tetragonal lead titanate (P4mm, tetragonal); DFT-PBEsol (remark: doubtful); volume per atom: 12.6 A^3/atom [lab value: volume 12.63 Å³/atom (diffraction)]
TiSiC2 (Cm), +2.4% biaxial strain in the (001) plane, other dimensions held; DFT-r2SCAN; hole effective mass (harmonic mean over directions): 1.008 mₑ
gallium oxide (Ga2O3) (R-3, rhombohedral); DFT-PBE; elastic tensor component C33: 235.9 GPa; elastic tensor component C44: 54.05 GPa; polycrystalline Poisson's ratio ν (Hill average): 0.289; longitudinal sound velocity vl (polycrystalline): 6.694 km s⁻¹; transverse wave speed cT in a polycrystalline solid: 3.643 km s⁻¹; ΘD (elastic): 551.7 K [lab value: Ga2O3 (C2/m): Debye temperature 738 K; Ga2O3 (β, C2/m): Poisson's ratio 0.295 (Voigt average from measured single-crystal stiffnesses)]
Mo2Cr21B6 (Fm-3m, cubic); DFT-PBE; cell parameter a: 10.77 Å
ordered K0.5Na0.5F (R-3m, rhombohedral), sheared by +4.5% between the [11-20] and [0001] axes; DFT-PBEsol; static k value: 6.2
MnNiP (P-62m, hexagonal); DFT-PBE; net magnetization: 0.78 μ_B/atom
In (I-43d), -3% biaxial strain in the (001) plane; DFT-r2SCAN (remark: doubtful); strain energy Es: 6.662 meV/atom
In7P5As2 (C2, monoclinic), ordering with C2 symmetry, 43% of pairs unlike; PET-OMAD-S (machine-learned potential); volume per atom: 26.2 A^3/atom
defect chalcopyrite HgIn2Te4; HSE06@PBE; computed minimum vertical band gap: 1.165 eV [lab value: band gap 0.86 eV (defect chalcopyrite (uncertain), 298 K)]
TiNbSi2 (Cmmm, orthorhombic), +2.4% equibiaxial strain in (001), other strain components zero; WC; electronic density of states near the Fermi level (within about 0.2 eV): 0.538 states/eV per atom
Ni2Cu3Al3 (C2/m, monoclinic), (010) in-plane biaxial strain of -1.5%; r2SCAN+rVV10; computed band gap: 0.00 eV
SnF2 (Fm-3m), on the lattice of PbF2; HSE06@PBE; computed band gap: 4.39 eV
MgCdZn2O4 (Pm, monoclinic), sheared by +4.5% between the [100] and [010] axes; PBE0@PBE; computed minimum vertical band gap: 3.042 eV
Sn5Ge2Si3 (R3m), +1.5% uniaxial strain along [0001]; PBEsol+SOC; electronic density of states near the Fermi level (within about 0.2 eV): 0.118 states/eV per atom
ordered Ta0.5Nb0.5C (P4/mmm, tetragonal); DFT-PBEsol; electronic density of states near the Fermi level (within about 0.2 eV): 0.328 states/eV per atom; average Fermi velocity: 8.665 10⁵ m/s
lithium hydroxide (LiOH) (P4/nmm, tetragonal), -2.4% [110] uniaxial strain, lateral dimensions fixed; r2SCAN+D3(BJ); computed band gap: 5.09 eV